At the HSE06@PBE level, SnF4 (No. 139) ((001) biaxial strain, ε = +0.8%) shows a calculated bandgap energy of 5.50 eV. At the DFT (PBEsol) level, MgGa2GeN4 (I-4) (+3% biaxial strain in the (110) plane) shows an energy relative to the unstrained structure of 23.44 meV/atom and a mean in-plane stress (negative in compression) of 10.48 GPa. At the MACE-MPA-0 (machine-learned potential) level, WMoN2 (P-3m1) shows a cell volume per atom of 10.0 Å3/atom. At the GW (G0W0@PBE) level, 4H-SiC (P63mc) (+1.6% uniaxial strain along [1-100]) shows a calculated smallest direct gap of 4.215 eV. In experiments on unstrained SiC (3C, F-43m), the smallest direct gap is 5.8 eV (X5v-X1c critical point transition, assigned with band calculation, reflectivity). According to SevenNet-l3i5 (machine-learned potential), TaNbO5 (No. 10) (-0.75% [010] uniaxial strain) has a cell volume per atom of 18.2 Å3/atom. According to SCAN, ordered HfS0.25Se1.5Te0.25 (No. 6) (remark: doubtful: it includes the strain energy of another functional's geometry) has an enthalpy of formation of -1.42 eV/atom. At the DFT (r2SCAN) level, LiMgAuSn (No. 216) shows a cell volume per atom of 18.2 Å3/atom. When LiMgAuSn (F-43m) is measured, the volume is 16.89 Å³/atom (diffraction). At the PBE+U level, CaMn3Co4O12 (No. 204) shows a cell volume per atom of 9.9 Å3/atom. According to DFT (PBE), ordered Al0.875Ga0.125P0.5As0.5 (No. 25) has a volumetric mass density of 3.194 g/cc, a mean nearest-neighbour (NN) spacing of 2.417 Å, a lattice parameter a of 7.944 Å, a unit-cell edge length b of 7.945 Å, a lattice parameter c of 5.619 Å and an average of the 4 shortest interatomic distances from the Al site of 2.432 Å. According to DFT (PBE), SiBC (No. 187) (keeping the GaBC lattice) has a mean nearest-neighbour (NN) spacing of 1.975 Å and an average of the 18 shortest interatomic distances from the Si site of 2.889 Å. According to DFT (PBE), CaZrNi6B (P4mm) has an electronic density of states near the Fermi level (within about 0.2 eV) of 0.409 states/eV per atom. At the MACE-MPA-0 (machine-learned potential) level, Hf3Ru3BiAs2 (P3) (+1.5% biaxial strain in the (0001) plane) shows an energy relative to the unstrained structure of 4.931 meV/atom and a mean in-plane stress (negative in compression) of 2.823 GPa. According to DFT (PBE), a 2D sheet of ZrS2 (under an in-plane biaxial strain of -1%) has an EA of 5.32 eV. According to DFT (PBE), V2WTiO8 (Pm) has a cell volume per atom of 10.7 Å3/atom. According to DFT (PBEsol), HfZrO4 (P-4m2) (-1.5% biaxial strain in the (100) plane) (remark: without LO-TO splitting) has a highest optical phonon frequency at Γ of 667 cm-1. At the DFT (PBEsol) level, NiAl2 (No. 139) shows an enthalpy of formation of -0.39 eV/atom. According to PET-MAD-S 1.6 (machine-learned potential), Ta2NbN3 (No. 44) (-1.5% [010] uniaxial strain) has a cell volume per atom of 10.7 Å3/atom. At the PET-MAD-S 1.6 (machine-learned potential) level, body-centered cubic V shows a cell volume per atom of 13.5 Å3/atom. When it is measured, the volume is 13.83 Å³/atom (diffraction). According to DFT (r2SCAN), otavite (CdCO3) (R-3c) (+1.5% biaxial strain in the (10-10) plane) has an electron band mass of 0.57 m₀. At the DFT (PBEsol) level, ordered In0.25Ga0.75Sb (No. 6) (remark: doubtful: it includes the strain energy of another functional's geometry) shows an enthalpy of formation of -0.09 eV/atom. At the DFT (r2SCAN) level, zinc-blende Si0.5Ge0.5 (No. 216) shows a vL (polycrystal) of 6.575 km/s, an aggregate shear-wave velocity VS of 4.014 km/s and a ΘD (elastic) of 474.9 K. According to rVV10, MoAsBr (P-6m2) has an enthalpy of formation of -0.03 eV/atom. At the MACE-MPA-0+D3(BJ) (machine-learned potential) level, In4GaAl2P7 (No. 160) shows an elastic stiffness c44 of 29.84 GPa, a Voigt-Reuss-Hill Poisson ratio ν_VRH of 0.313, a theoretical Vickers hardness (Hv, empirical model) of 5.277 GPa, a vL (polycrystal) of 5.624 km/s, an aggregate shear-wave velocity VS of 2.936 km/s and a ΘD (elastic) of 341.9 K. According to DFT (PBE), CoZnAl (No. 216) has an electronic density of states near the Fermi level (within about 0.2 eV) of 0.546 states/eV per atom, a ⟨vF⟩ of 5.592 10⁵ m/s, a Hill-averaged shear modulus GH of 27.94 GPa, a VRH-averaged elastic modulus E of 77.52 GPa, an elastic stiffness c11 of 163.3 GPa and an elastic stiffness c12 of 90.31 GPa. At the MACE-MPA-0+D3(BJ) (machine-learned potential) level, Y4S5O (No. 8) shows a cell volume per atom of 21.5 Å3/atom. According to SevenNet-l3i5 (machine-learned potential), MnAl3N (No. 123) (remark: doubtful: it relaxed to a cell whose proportions differ from the given one's by over 8%) has a lowest zone-center optical phonon frequency (negative if imaginary) of -82.28 cm-1. According to HSE03, CuAlI3Br (No. 8) has a calculated smallest direct gap of 1.759 eV. According to GW (G0W0@PBE), rock-salt NaBr (under an applied pressure of 3 GPa) has a calculated smallest direct gap of 6.944 eV. In the lab, NaBr (Fm-3m) at ambient pressure shows a band gap of 7.7 eV (single crystal). According to MACE-MPA-0 (machine-learned potential), ordered ZnSn0.5Ge0.5O3 (No. 146) ((0001) biaxial strain, ε = -0.8%) has an energy relative to the unstrained structure of 1.610 meV/atom and a mean in-plane stress (negative in compression) of -3.004 GPa. According to r2SCAN+SOC, ordered CdSe0.75Te0.25 (No. 156) has a calculated bandgap energy of 0.31 eV. According to DFT (PBEsol), Ti2MoAl (No. 225) has a lattice parameter a of 6.287 Å, a volumetric mass density of 5.846 g/cc and a mean nearest-neighbour (NN) spacing of 2.722 Å. According to HSE03, ordered Sr0.5Ca0.5TiO3 (No. 65) ((001) biaxial strain, ε = +2%) has a calculated bandgap energy of 3.05 eV.